| Formula | Symmetry | Theory | Result | observed |
|---|---|---|---|---|
| LiCu2Ge (lithium copper germanide) | Fm-3m | r2SCAN, quasi-harmonic to first order | α_V/3 at 300 K (r2SCAN) 23.3 10⁻⁶/K; mode-averaged Grüneisen parameter at 300 K calculated with the r²SCAN functional 2.27; α_V B_T (300 K, r²SCAN) 6.89 MPa/K | - |
| Mg3VO4 | R-3m | r2SCAN, quasi-harmonic to first order | α_V/3 at 300 K (r2SCAN) 9.4 10⁻⁶/K; mean linear CTE (300–1000 K, r2SCAN) 11.6 10⁻⁶/K; mode-averaged Grüneisen parameter at 300 K calculated with the r²SCAN functional 1.44; α_V B_T (300 K, r²SCAN) 4.67 MPa/K | - |
| D022 niobium trialuminide | I4/mmm | r2SCAN, quasi-harmonic to first order | α_V/3 at 300 K (r2SCAN) 8.5 10⁻⁶/K; mean linear CTE (300–1000 K, r2SCAN) 9.4 10⁻⁶/K; mode-averaged Grüneisen parameter at 300 K calculated with the r²SCAN functional 1.49; α_V B_T (300 K, r²SCAN) 3.41 MPa/K | - |
| epsilon-ferric oxyhydroxide | - | r2SCAN+rVV10, quasi-harmonic to first order | α_V/3 at 300 K (r2SCAN) 9.4 10⁻⁶/K; mean linear CTE (300–1000 K, r2SCAN) 12.1 10⁻⁶/K; mode-averaged Grüneisen parameter at 300 K calculated with the r²SCAN functional 1.27 | linear thermal expansion coefficient = 8.67 10⁻⁶/K (300 K, synchrotron X-ray diffraction) |